Simulation summary

Compound, Space group, System, Theory, Result, measured
ordered Cd₀.₅Zn₀.₅Te₀.₇₅Se₀.₂₅, "C2, monoclinic", -, an optimally tuned hybrid (PBE-based), tuned share of exact exchange at short range 34.4 %; spread of the Wannier function that it's tuned on 3.57 Å², -
BaCuInS3, Pmn21, -, r²SCAN+rVV10, theoretical band gap 1.11 eV, -
hafnium oxysulfide, "P4/nmm, tetragonal", -, r²SCAN, density 9.30 g/cm³; energy above competing phases 56 meV/atom; cohesive energy 6.80 eV/atom, -
SrTa₂N₄, "Pnma, orthorhombic", -, "the study of doping limits (r²SCAN+rVV10, against HSE06's band edges)", p-type doping limit above the valence-band top 1.17 eV; n-type doping limit below the conduction-band bottom -0.67 eV; higher doping limit 1.17 eV, -
SrSm₃Si₄, "Cmcm, orthorhombic", -, r²SCAN, shear modulus 52 GPa; Young's modulus 127 GPa, -
tau-manganese aluminum, -, -, r²SCAN, largest atomic moment 3.17 μB; magnetisation 0.00 T; size of the spin polarisation at Fermi level 0.00 %; lead of parallel spins over the best other order -47 meV per magnetic atom, "MnAl (L1_0, P4/mmm): saturation magnetisation 0.704 T (298 K); MnAl (τ, P4/mmm): ordered moment 1.94 μB (for Mn)"
ordered Ba₀.₂₅Sr₀.₇₅BeF₄, "P-4, tetragonal", -, "r²SCAN+U, scaled to measurement", energy of Mn²⁺'s emission from r2SCAN+U 2.58 eV, -
Bi₃ScS₆, "R-3, rhombohedral", -, r²SCAN+rVV10, density 5.51 g/cm³; energy above competing phases 61 meV/atom; cohesive energy 3.84 eV/atom, -
Re3Co, P63/mmc, -, r²SCAN, bulk modulus 353 GPa, -
(010)-oriented ThZrO₄ surface, "C2/c, monoclinic", -, r²SCAN, surface energy 1.10 J/m², -
NaCa₅Nb₆O₁₉, "C2, monoclinic", -, r²SCAN, formation energy -3.06 eV per atom, -
uranyl sulfate, "P-1, triclinic", -, r²SCAN+rVV10, volume 14.7 Å³ per atom, UO2(SO4) (P21/c): volume 15.08 Å³/atom (diffraction)
RhSnCl5, P21, -, r²SCAN, shear modulus 4 GPa; Young's modulus 10 GPa, -
Na₂LiBa₄AgTe₄F₄, "P222, orthorhombic", -, r²SCAN, net magnetic moment 0.00 μB per atom, -
RbCuZrS₃, "Pnma, orthorhombic", -, r²SCAN, formation energy -1.48 eV per atom, -
BaNbF6, R-3, -, r²SCAN, density 4.85 g/cm³; energy above competing phases 42 meV/atom; cohesive energy 5.38 eV/atom, -
ArHgXe34, P-6m2, (10-11) surface, r²SCAN+rVV10, surface energy 0.07 J/m², -
(001)-oriented scheelite thorium germanate surface, -, -, r²SCAN, surface energy 1.08 J/m², -
NaCu₂Ta₄O₁₂, "Immm, orthorhombic", -, r²SCAN, shear modulus 108 GPa; Young's modulus 272 GPa, -
NaScZr₂S₆, "P-31m, trigonal", -, r²SCAN+rVV10, density 3.09 g/cm³; energy above competing phases 16 meV/atom; cohesive energy 5.45 eV/atom, -
ZnAlON, P42/m, Be on Al's site, "the study of a defect (r²SCAN, against HSE06's band edges, with one trapped carrier's self-interaction removed)", dopant's formation energy in mid-gap 2.12 eV, -
Mg4B6O13, I-43m, -, HSEsol, volume 8.9 Å³ per atom, -
Tl2TeO6, P42/mnm, face: (0 0 1), "PBEsol, with faces that a learned potential relaxed and DFT didn't", "formation energy of a 5 nm particle, from slabs that a learned potential relaxed and DFT didn't -0.724 eV per atom", -
Ag₇V₈O₂₄, "C2, monoclinic", -, r²SCAN, formation energy -1.86 eV per atom, -